Within rev-vdW-DF2, Ni5As (space group Cmmm) is found to have a magnetic moment of 0.06 μB/atom.
Within HSE, tetragonal EuAl2GaSi (space group I4mm, No. 107) is found to have a magnetic moment of 1.42 μB/atom.
D022 VPt3 (space group I4/mmm, No. 139) (+1.5% strain applied along the [110] axis) was studied in WC, where its magnetic moment equals 0.13 μB/atom. Experimentally, unstrained VPt3 (I4/mmm) has a saturation moment per atom of 0.025 μB (4.2 K, high-field magnetization to 150 kOe).
Within GGA-PBEsol, cubic Ba2CrSbO6 (space group Fm-3m, No. 225) (+1.5% equibiaxial strain in (111)) is found to have a magnetic moment of 0.30 μB/atom.
cubic Ba2LuFeO6 (space group Fm-3m, No. 225) was studied in AM05 (remark: not the ground state), where its magnetic moment equals 0.30 μB/atom.
Within r2SCAN+SOC, tetragonal manganese diantimonide (space group I4/mcm, No. 140) is found to have a magnetic moment of 1.15 μB/atom.
cubic NiIr7 (space group Fm-3m, No. 225) was studied in PBEsol+SOC, where its magnetic moment equals 0.22 μB/atom.
rhombohedral Ti2CrN (space group R-3m, No. 166) (using the Zr2CrN cell parameters) was studied in HSE, where its magnetic moment equals 1.17 μB/atom.
Mn2CoAl (space group F-43m) (+4.5% shear strain between [110] and [001]) was studied in WC (remark: doubtful: the run may have ended in a false, metastable or unconverged electronic or spin state), where its magnetic moment equals 1.84 μB/atom. In experiments on unstrained Mn2CoAl (inverse Heusler, F-43m), the saturation moment per atom is 0.487 μB (arc-melted).
rhombohedral CsErS2 (space group R-3m, No. 166) (+2.4% equibiaxial strain in (0001)) was studied in r²SCAN, where its magnetic moment equals 0.75 μB/atom.
B19 TiAu (space group Pmma) was studied in AM05+SOC, where its magnetic moment equals 0.29 μB/atom.
monoclinic MgVI3Br (space group C2/m, No. 12) was studied in rVV10, where its magnetic moment equals 0.50 μB/atom.